DFT results

We ran DFT (r2SCAN) on Re₂NiRu (space group Cmcm) and found that its volume is 13.3 Å³/atom.
We ran r²SCAN+U on CrVO4-type iron vanadate and found that its density is 3.96 g/cm³. As measured, FeVO4 (P-1) has a density of 3.6 g/cm³.
We ran hybrid DFT (HSE06) on Ca₃Cu₂Be₂P₄ (space group P3̄m1) and found that its net magnetic moment is 0.00 μB/atom.
When MgCrAs₂ (space group I4̄2d) is calculated with DFT (PBE), the density is 3.85 g/cm³, the energy above competing phases is 337 meV/atom, the cohesive energy is 2.92 eV/atom and the states at Fermi level is 0.44 per eV per atom.
When NeSrTa₂O₆ (space group Amm2) is calculated with hybrid DFT (HSE06), the volume is 13.0 Å³/atom.
When TlTaS₃ (space group R3̄) is calculated with r²SCAN+rVV10, the volume is 25.6 Å³/atom. When TlTaS3 (Pnma) is measured, the volume is 22.97 Å³/atom (diffraction).
When Ba₂CuUO₆ (space group I4/m) is calculated with r²SCAN+U, the volume is 14.9 Å³/atom.
When CdAlCl₄ (space group P3̄) is calculated with r²SCAN+rVV10, the volume is 26.6 Å³/atom.
When CsCaThCl₇ (space group Cmcm) is calculated with hybrid DFT (HSE06), the theoretical band gap is 5.10 eV.
We ran DFT (r2SCAN) on Na₆Si₂O₇ (sodium pyrosilicate) (space group P1) and found that its theoretical band gap is 3.78 eV.
When Pb₂VTcO₆ (space group P4/mbm) is calculated with r²SCAN linear response, the magnon bandwidth by linear response is 268 meV, the Curie-Weiss temperature by linear response is -878 K, the magnon speed by linear response is 77.4 km/s and the mean-field Néel temperature by linear response is 1102 K.
We ran r²SCAN+rVV10 on Ca₃Ti₂Ir₂O₁₂ (space group Pm) and found that its largest atomic moment is 0.74 μB, its magnetisation is 0.00 T and its lead of parallel spins over the best other order is -23.8 meV per magnetic atom.
We ran r²SCAN+rVV10 on KI₂ (space group I4/mmm) and found that its volume is 43.7 Å³/atom.
We ran r²SCAN+rVV10 on K₂TiS₃ (space group C2/c) and found that its formation energy is -1.60 eV/atom.
When NaCrTe2 (space group P-3m1) is calculated with DFT (r2SCAN), the density is 5.20 g/cm³, the energy above competing phases is -48 meV/atom and the cohesive energy is 3.04 eV/atom.
When CaCuSb (space group P63/mmc) is calculated with hybrid DFT (HSE06), the theoretical band gap is 0.31 eV.
When Cr₂Ru₂C (space group P6₃/mmc) is calculated with DFT (r2SCAN), the density is 9.43 g/cm³, the energy above competing phases is 112 meV/atom, the cohesive energy is 5.33 eV/atom and the states at Fermi level is 0.70 per eV per atom.
We ran DFT (r2SCAN) on FeGaO₃ (gallium ferrite) (space group Pc) and found that its formation energy is -1.83 eV/atom.
When P₅N₅Br₁₀ (space group P1) is calculated with r²SCAN+rVV10, the density is 3.27 g/cm³, the energy above competing phases is 9 meV/atom and the cohesive energy is 3.23 eV/atom. In the lab, P5N5Br10 (Pnma) shows a density of 3.182 g/cm³ (single crystal, X-ray).
When RhIr₃PbB₄ (space group P1̄) is calculated with DFT (PBE), the formation energy is -0.16 eV/atom.
We ran DFT (r2SCAN) on RbTa(BO₃)₂ (space group R3̄m) and found that its formation energy is -2.77 eV/atom.
When SrLa₃Al₇Si (space group R3m) is calculated with DFT (r2SCAN), the formation energy is -0.46 eV/atom.
We ran r²SCAN+D3 on NBr₃Cl₂ (space group R3m) and found that its net magnetic moment is 0.00 μB/atom.
When Li6Mg4O7 (space group R-3m) is calculated with DFT (r2SCAN), the theoretical least direct gap is 5.53 eV.